Simulation summary

When hexagonal N2 W1 Zn1 [P63mc, #186] is calculated with r²SCANh, the formation enthalpy is -0.43 eV atom⁻¹.
We ran r²SCAN+rVV10 on wurtzite-stannite Cu2CdSiS4 and found that its volume per atom is 18.9 Å^3/atom. Experimentally, it has a volume of 19.24 Å³/atom (diffraction).
We ran HSE06 on ZnSnN2 [Pmc21] and found that its computed bandgap energy is 1.31 eV.
We ran r²SCAN+rVV10 on rhombohedral Cs1 La2 Te5 Y2 [R-3m, #166] and found that its bulk modulus is 44 GPa.
When calcite-type MgCO3 is calculated with G0W0 from r²SCAN, the minimum direct gap from r²SCAN-based G₀W₀ is 9.59 eV and the smallest vertical gap minus band gap by single-shot GW on r2SCAN orbitals is 0.45 eV.
We ran r2SCAN on tetragonal La2 O6 W1 [I41/acd, #142] and found that its formation enthalpy is -3.26 eV atom⁻¹. In experiments on La2 O6 W1 (phase not stated), the formation enthalpy is -2807 kJ/mol.
We ran r2SCAN on the (210) orthorhombic Ba1 Na1 Pd1 surface [Pnma, #62] and found that its vacuum work function is 2.59 eV.
When MgAl2SiP4 [I-42m] is calculated with the study of doping limits (r²SCAN, against HSE06's band edges), the p-type Fermi-level pinning energy above the valence-band maximum is 1.06 eV, the depth of the n-type pinning level below the bottom of the conduction band is 0.11 eV and the lower of the two doping limits, each measured into the gap from its band edge is 0.11 eV.
When the (100) surface of Cs2MgGeS4 [P42/nnm] is calculated with r²SCAN+rVV10, the ionization energy (IE) calculated with a semilocal XC functional is 4.29 eV and the E_vac − E_CBM (semilocal DFT) is 2.40 eV.
We ran HSE06 on monoclinic Cu6 Ga4 La1 O24 Rh4 Y1 [P2/m, #10] and found that its computed bandgap energy is 1.09 eV.
When monoclinic Au12 C25 V36 [C2/m, #12] is calculated with r2SCAN, the total magnetic moment per atom is 0.00 μ_B/atom.
When cubic Be1 Te4 Zn3 [P-43m, #215] is calculated with r2SCAN, the ε_elec from r2SCAN is 7.58.
When rhombohedral Ga1 H1 O2 [R3m, #160] is calculated with r²SCAN+rVV10, the mass density is 4.90 g/cm³, the decomposition energy ΔEd (compound minus competing phases) is 31 meV atom⁻¹ and the cohesive energy per atom is 4.52 eV atom⁻¹. As measured, Ga1 H1 O2 (phase not stated) has a density of 5.23 g/cm³ (orthorhombic).
When monoclinic GaTe [C2/m, #12] is calculated with the study of doping limits (r²SCAN+rVV10, against HSE06's band edges), the p-type Fermi-level pinning energy above the valence-band maximum is -0.69 eV and the depth of the n-type pinning level below the bottom of the conduction band is 0.08 eV.
When rhombohedral Cs1 Dy1 Te2 [R-3m, #166] is calculated with the study of doping limits (r²SCAN, against HSE06's band edges), the p-type Fermi-level pinning energy above the valence-band maximum is -0.53 eV and the depth of the n-type pinning level below the bottom of the conduction band is -0.78 eV.
We ran HSE06+MBD-FI (on r²SCAN+rVV10's structures) on MgSnO2(OH)2 [C2/m] (scheme: MBD-FI, parts: layers) and found that its exfoliation energy at the HSE06+MBD-FI level is 63.8 meV/Å^2.